Computed values

| compound | space group | system | functional | remark | result | lab value |
|---|---|---|---|---|---|---|
| rutile GeO2 | P42/mnm | (100) surface, 11.1 Å film | DFT (PBEsol) | - | calculated direct gap E_g,dir 2.057 eV | bulk GeO2 (rutile, P42/mnm): band gap = 4.68 eV (10 K, optical absorption) |
| ordered Sn0.125Si0.375Ge0.5 | Pmm2 | neutral vacancy on the Ge sublattice (next to 4 Si), relative to the pure elements, supercell of 32 atoms | DFT (PBEsol) | - | ΔE_f 3.5 eV | - |
| ordered Mg1.5Zn0.5SnO4 | Pm | - | r2SCAN meta-GGA | - | hole effective mass (harmonic mean over directions) 3.767 mₑ | - |
| chalcopyrite ZnGeP2 | I-42d | neutral P antisite on the Ge site, relative to the pure elements, supercell of 32 atoms | PBE+D3(BJ) | doubtful: it includes the strain energy of another functional's geometry | ΔE_f 1.3 eV | - |
| CuAl7 | P2/m | Pb-on-Al substitution (site 2 of 5), 1 out of 28 | PET-OMat-S (machine-learned potential) | - | ΔE_sub 1.6 eV | - |
| ordered Hg0.5Cd0.5S0.5Te0.5(11-20) | R3m | 8.7-Å-thick slab | revPBE | doubtful: it includes the strain energy of another functional's geometry | surface formation energy 0.0 J m-2 | - |
| MgO | Fm-3m | (110) surface, 7.4 Å film | DFT (PBE) | - | electron affinity χ 2.6 eV | MgO (Fm-3m): electron affinity = 1 eV |
| gamma-TeO2(010) | - | 5.1-Å-thick slab | DFT (PBE) | - | electron affinity χ 2.8 eV | - |
| ferruccite (NaBF4) | Cmcm | (001)-oriented surface, 13.8-Å-thick slab | r2SCAN meta-GGA | - | ionisation energy 9.8 eV | - |
| rock-salt HfN | Fm-3m | - | PET-MAD-S 1.6 (machine-learned potential) | - | bulk modulus B_0 232 GPa | bulk modulus = 260 GPa |
| InAlP2 | P3m1 | - | GFN1-xTB (tight binding) | - | average volume per atom 24 Å³ per atom | - |
| YNbO4 | P2_1 | - | DFT (PBEsol) | - | average volume per atom 12 Å³ per atom | YNbO4 (C2/c): volume = 12.22 Å³/atom (diffraction) |